formula, symmetry, system, functional, remark, result, measured
InGa5P3Sb3, P3m1, -, DFT (r2SCAN), -, atomic volume 25.4 Å3/atom, -
rhombohedral KNbO3, R3m, -2% biaxial strain in the (0001) plane, LAK, -, atomic volume 13.2 Å3/atom, unstrained KNbO3 (P4mm): volume 12.98 Å³/atom (diffraction)
Li2AcBSe4, I-42m, -, r2SCAN+D3(BJ)-ATM, -, static dielectric constant 11.1, -
InGa2B2P5, No. 160, -, PET-MAD-S 1.6 (machine-learned potential), -, lowest zone-center optical phonon frequency (negative if imaginary) 55.63 1/cm, -
cubic perovskite strontium metasilicate, -, under 5 GPa pressure, SG4, without LO-TO splitting, top zone-centre optical mode 653 1/cm, -
KAu2PSe4, No. 23, under 3 GPa pressure, BEEF-vdW, -, calculated band gap 0.64 eV, -
NbMoN, P4/nmm, +1% biaxial strain in the (001) plane, DFT (PBEsol), -, lowest zone-center optical phonon frequency (negative if imaginary) 139.8 1/cm, -
YLaInSn, F-43m, on the lattice of CaLaInSn, DFT (r2SCAN), without LO-TO splitting, top zone-centre optical mode 110 1/cm, -